DFT results

According to PBEsol, Pb4SnS5 in R-3m has an a of 4.150 Å, a unit-cell parameter c of 50.84 Å, a calculated density of 7.276 g/cm³ and an average nearest-neighbor distance ⟨dNN⟩ of 2.927 Å.
At the PET-OMat-S (machine-learned potential) level, AlB2-type vanadium diboride in P6/mmm, no. 191 (+1.6% uniaxial strain along [1-100], other dimensions held) shows a lowest ω_opt(Γ) (< 0 if imaginary) of 437.9 1/cm.
According to PBE, La4S5O in Cm has a cell volume per atom of 26 Å³/atom.
At the PBE level, In3PSb2 in I4/mmm, no. 139 (+0.8% uniaxial strain along [001]) shows an electronic DOS in a window of about ±0.2 eV centered on the Fermi energy of 0.607 states/eV per atom, a strain energy of 0.310 meV per atom and a σ (uniaxial, tension positive) of 0.486 GPa.
According to revTPSS, Be3ZnSSe3 in R3m, no. 160 (remark: doubtful: it includes the strain energy of another functional's geometry) has an E_f of -0.8 eV per atom.
According to LDA, rutile titania in P4_2/mnm, no. 136 (+1% biaxial strain in the (001) plane) has a cell volume per atom of 10 Å³/atom. When unstrained TiO2 (P42/mnm) is measured, the volume is 10.41 Å³/atom (diffraction).
According to PET-OMAD-S+D3(BJ) (machine-learned potential), ScInN2 (scandium indium nitride) in R-3m, no. 166 (remark: without LO-TO splitting) has a highest-frequency Γ mode without LO–TO splitting of 632 1/cm.
According to PET-OMat-S (machine-learned potential), NbTa3Si4 (niobium tantalum silicide) in Pmm2, no. 25 has a B0 of 173 GPa.
According to PBE, PbSiGe2 in R3m, no. 160 has a calculated density of 5.794 g/cm³, an average nearest-neighbor distance ⟨dNN⟩ of 2.514 Å, an a of 4.225 Å, a unit-cell parameter c of 21.16 Å and a mean bond length between the Pb site and its 4 nearest neighbours of 2.716 Å.
According to r2SCAN, CdSnGe2O7 in C2, no. 5 has an a of 6.912 Å, a unit-cell parameter b of 8.670 Å, a unit-cell parameter c of 4.866 Å, a calculated density of 5.688 g/cm³, an average nearest-neighbor distance ⟨dNN⟩ of 1.817 Å and a β angle of the conventional unit cell of 102.1 deg.
According to LDA+U, MnCoF4 (manganese cobalt fluoride) in Cmmm, no. 65 (+0.8% uniaxial strain along [100]) has a maximum local spin moment of 4.537 Bohr magnetons.
According to r2SCAN, HfZrTi2O8 (hafnium zirconium titanium oxide) in I-4m2, no. 119 has a calculated direct gap Eg,dir of 4.024 eV.
At the PET-OMat-S (machine-learned potential) level, A15 V3Ga in Pm-3n (+1.5% uniaxial strain along [001]) shows a strain energy of -0.084 meV per atom and a σ (uniaxial, tension positive) of -0.168 GPa.
At the PBEsol level, Si3Ge3N8 in Cc shows an average electron effective mass of 0.38 m_e.
According to LDA, Ga5AlP6 (gallium aluminum phosphide) in P3m1, no. 156 (+0.5% uniaxial strain along [1-100]) has an average electron effective mass of 0.16 m_e.
According to PBE, SiGe in Pmma, no. 51 (-3% biaxial strain in the (010) plane) (remark: without LO-TO splitting) has a highest-frequency Γ mode without LO–TO splitting of 507 1/cm. Experiment gives Si0.5Ge0.5 (diamond-type random alloy, Fd-3m) a highest zone-centre phonon of 490 cm⁻¹ (film, 300 K, Raman scattering).
At the PW91 level, MgZnO2 in P-6m2 (+1.6% uniaxial strain along [0001], other dimensions held) shows a calculated direct gap Eg,dir of 1.993 eV. When MgZnO2 (alloy, P63mc) is measured, the band gap is 4.5 eV (film).
According to PW91, Ni4MgPb in P-6m2 (at 10 GPa) has a calculated electronic band gap of 0.0 eV.
According to HSE03, SrBaHfTiO6 in P4/mmm, no. 123 (on the lattice of SrBaHfZrO6) has a calculated electronic band gap of 2.7 eV.
At the HSEsol level, BaSrZrTiO6 in P42/mmc shows a calculated electronic band gap of 3.8 eV.
At the PET-MAD-S 1.6 (machine-learned potential) level, In2Ga3Sb5 (indium gallium antimonide) in R3m, no. 160 shows a single-crystal elastic constant C44 of 21.83 GPa, a Poisson's ratio from the Hill-averaged bulk and shear moduli of 0.266, a Vickers hardness HV from an empirical formula of 3.765 GPa, a polycrystalline longitudinal sound velocity of 3.755 km s⁻¹, a transverse elastic wave velocity in the polycrystal of 2.120 km s⁻¹ and a θD from elastic constants of 222.6 K.
At the MACE-MPA-0 (machine-learned potential) level, SrFe2P4O14 in P-1, no. 2 (+3% biaxial strain in the (001) plane, other dimensions held) (remark: not the ground state) shows a strain energy of 13.79 meV per atom and an average of the two in-plane principal stresses (tension taken as positive) of 5.471 GPa.
At the WC level, LuAl3O6 (lutetium aluminum oxide) in R3, no. 146 shows a calculated electronic band gap of 4.8 eV.
At the PBEsol level, molybdenum phosphide in I4_1md, no. 109 (on the lattice of TaP) shows a lowest ω_opt(Γ) (< 0 if imaginary) of 137.1 1/cm.